PBE run on rhombohedral CoCu (space group R-3m) finished: lattice constant a = 2.496 angstrom, lattice parameter c = 12.72 angstrom, crystallographic density Dx = 8.890 g/cm³, average distance from each atom to its closest neighbor = 2.496 angstrom, shortest Co–neighbor distance in the first coordination shell = 2.496 angstrom, maximum distance from Co to its first-shell neighbors = 2.563 angstrom
rSCAN run on rhombohedral ordered Ga0.5Al0.5 (space group R-3m), -3% biaxial (0001) strain at constant perpendicular cell length finished: computed energy gap = 0.00 eV
PBE run on MgZn4SeTe4 (space group Imm2), +2.4% uniaxial strain along [001] finished: lattice constant a = 4.318 angstrom, cell parameter along the b axis = 4.320 angstrom, lattice parameter c = 31.54 angstrom, crystallographic density Dx = 4.940 g/cm³, average distance from each atom to its closest neighbor = 2.652 angstrom, shortest Mg–neighbor distance in the first coordination shell = 2.794 angstrom
PBE run on wurtzite CdO (remark: doubtful) finished: elastic stiffness coefficient c44 = 18.76 GPa, Poisson's ratio (Voigt–Reuss–Hill average) = 0.407, polycrystalline P-wave velocity = 4.312 km/s, transverse sound velocity vt of the polycrystalline aggregate = 1.710 km/s, Debye temperature from elastic constants = 225.1 K; vs experiment: CdO (Fm-3m): Debye temperature = 450 K
PBE+U run on Eu2Cu3Si5 (space group Ibam) finished: largest atomic spin magnetic moment = 6.680 μ_B
LDA run on half-Heusler ZrNiSn (space group F-43m), +2% biaxial (001) strain at constant perpendicular cell length finished: lowest q = 0 optical phonon frequency ν_opt (minus sign if imaginary) = 185.6 cm⁻¹
PBE run on orthorhombic MgSnO2 (space group Imma) finished: electron effective mass m* = 0.30 m₀
PBEsol run on HfSiO4 (space group F-43m) finished: computed energy gap = 4.87 eV; vs experiment: HfSiO4 (amorphous): band gap = 6.0 eV
r2SCAN run on orthorhombic GeTaCSn (space group Pmm2) finished: electronic density of states near the Fermi level (within about 0.2 eV) = 0.453 states/eV per atom, mean Fermi speed = 5.226 10⁵ m/s
PBEsol run on antifluorite Na2Se, biaxial ε∥ = +1%, (110) plane finished: crystallographic density Dx = 2.649 g/cm³, average distance from each atom to its closest neighbor = 2.930 angstrom, shortest Na–neighbor distance in the first coordination shell = 2.930 angstrom, maximum distance from Na to its first-shell neighbors = 2.952 angstrom, strain component in the direction normal to (110) = -0.659 %; vs experiment: unstrained Na2Se (CaF2 type, Fm-3m): density = 2.58 g/cm³
LDA run on FeNi2 (space group I4/mmm) finished: heat of formation = -0.03 eV/atom
LDA run on tetragonal Sr2TiSnO6 (space group I4/m) finished: volume per atom = 12.3 Å³ per atom
LDA run on tetragonal InAuO (space group P4/mmm) finished: electronic density of states near the Fermi level (within about 0.2 eV) = 0.334 states/eV per atom, mean Fermi speed = 5.094 10⁵ m/s
PBEsol run on orthorhombic ordered Sn0.5Si0.5O2 (space group Cmmm), biaxial ε∥ = +1.2%, (010) plane finished: lattice constant a = 6.354 angstrom, cell parameter along the b axis = 6.419 angstrom, lattice parameter c = 2.992 angstrom, crystallographic density Dx = 5.738 g/cm³, average distance from each atom to its closest neighbor = 1.863 angstrom, shortest O–neighbor distance in the first coordination shell = 1.792 angstrom
MS2 run on rhombohedral ordered Ga0.5Al0.5P0.5As0.5 (space group R3m) (remark: doubtful) finished: electron effective mass m* = 0.15 m₀
PET-OMat-S+D3(BJ) (machine-learned potential) run on tetragonal K4OI2 (space group I4/mmm) finished: volume per atom = 34.1 Å³ per atom
PBE run on tetragonal Sc2AsPO8 (space group I-4m2) finished: computed minimum vertical band gap = 4.322 eV
r2SCAN run on monoclinic Au4N3Br2Cl (space group C2), -3% axial strain in the [100] direction finished: energy relative to the unstrained structure = 2.901 meV atom⁻¹, uniaxial stress σ (positive in tension) = -1.499 GPa
revTPSS run on monoclinic MoAs2 (space group C2/m), shear strain of +3.6% between the [001] and [010] directions finished: electronic density of states near the Fermi level (within about 0.2 eV) = 0.342 states/eV per atom
PBE run on orthorhombic Cd2HgTe3 (space group C222), biaxial ε∥ = +1%, (001) plane finished: energy relative to the unstrained structure = 0.702 meV atom⁻¹, average in-plane stress (tensile positive) = 0.343 GPa
rigid-ion Morse (force field) run on orthorhombic ordered Ge0.5Si0.5O2 (space group Cmmm), -2% axial strain in the [001] direction finished: lowest q = 0 optical phonon frequency ν_opt (minus sign if imaginary) = 237.5 cm⁻¹
PBE+D3 run on rhombohedral ordered Ga0.5In0.5As0.5Sb0.5 (space group R3m) finished: volume per atom = 29.7 Å³ per atom
SevenNet-0+D3(BJ) (machine-learned potential) run on tetragonal PbZrO3 (space group P4mm), biaxial ε∥ = +1.2%, (100) plane finished: energy relative to the unstrained structure = 2.885 meV atom⁻¹, average in-plane stress (tensile positive) = 2.485 GPa
r2SCAN run on CdPSe3, two-dimensional structure, +4% in-plane biaxial strain finished: computed energy gap = 1.39 eV
HSE06@PBE run on MoS2, sheet, +0.8% biaxial strain in its plane finished: computed minimum vertical band gap = 2.216 eV
PBE run on NbP (space group Fm-3m) finished: compression modulus = 171 GPa; vs experiment: NbP (I41md): bulk modulus = 207 GPa (synchrotron XRD in a diamond anvil cell)
PBE run on trigonal ordered Mg0.5Zn0.5O (space group P3m1), P3m1 configuration, 33% heteroatomic pairs finished: crystallographic density Dx = 4.120 g/cm³, average distance from each atom to its closest neighbor = 1.995 angstrom, lattice constant a = 3.297 angstrom, lattice parameter c = 15.63 angstrom
PBE run on tetragonal Cu5Co4Ni (space group P4/mmm) finished: magnetic moment per atom = 0.63 μB/atom
PBEsol run on monoclinic CuGaW2O8 (space group C2/c) finished: crystallographic density Dx = 8.152 g/cm³, average distance from each atom to its closest neighbor = 1.885 angstrom, lattice constant a = 9.190 angstrom, cell parameter along the b axis = 11.34 angstrom, lattice parameter c = 4.918 angstrom, β (conventional cell) = 90.69 °
revPBE run on MgSnS2 (space group P4/mmm) finished: electronic density of states near the Fermi level (within about 0.2 eV) = 0.047 states/eV per atom
GFN1-xTB (tight binding) run on 4H-Ge, biaxial ε∥ = -2%, (0001) plane finished: volume per atom = 23.7 Å³ per atom; vs experiment: unstrained Ge (Fd-3m): volume = 22.63 Å³/atom (diffraction)
PBE run on cubic Ba2ZrPbO6 (space group Fm-3m), biaxial ε∥ = +2%, (111) plane finished: volume per atom = 16.1 Å³ per atom